Compound, Space group, System, experiment, Functional, Result
Cu2SiSe3, Cc, -, -, HSE06, theoretical E_gap 1.45 eV
Co4Ca2Ge3P, "P4mm, No. 99", -, -, PBEsol, E_form -0.64 eV/atom
Li2BaSi, Pmmn, -, -, G0W0@r2SCAN, inelastic lifetime τ of 2 eV electrons in the G0W0 approximation 6.4 fs; electron IMFP at 2 eV (G0W0) 2.8 nm; electron IMFP at 5 eV (G0W0) 0.6 nm; G0W0 quasiparticle lifetime of holes 2 eV below the Fermi level 3.5 fs; G0W0 hole inelastic mean free path at 2 eV 1.1 nm
Nb3Te, "Pm-3n, No. 223", -, -, r²SCAN, total magnetic moment per atom 0.00 μ_B/atom
MnBaPF, "P4/nmm, No. 129", -, -, HSE06, E_form -2.17 eV/atom
Cu2Al2Te3Se, C2, -, -, perturbation theory (r2SCAN), AMSET input high-frequency relative permittivity 8.3
PbCa3Se4, "Pmmm, No. 47", (001) surface, -, r²SCAN, specific surface energy 0.48 J/m2
Fe6Ga, R-3m, -, -, "r2SCAN+rVV10, with independent particles", extinction coefficient k of the film at 365 nm 2.76; index of refraction of the film at 365 nm 2.60
CuNi2Si4, "R-3m, No. 166", -, -, "Meep, on r2SCAN", extinction ratio of the wire-grid polariser at a wavelength of 193 nm 20.5 dB; wire-grid transmittance T at λ = 193 nm 32 %
ScB12, "Fm-3m, No. 225", -, volume = 7.80 Å³/atom (diffraction), r²SCAN, atomic volume 7.8 Å³ per atom
Zn2PbSiN4, "Pmn21, No. 31", -, -, r²SCAN, E_form -0.28 eV/atom
Hf6ON2, P-31m, -, -, r²SCAN, 300 K resistivity of 8-nm-wide square nanowires calculated with the r²SCAN functional 39.9 μΩ·cm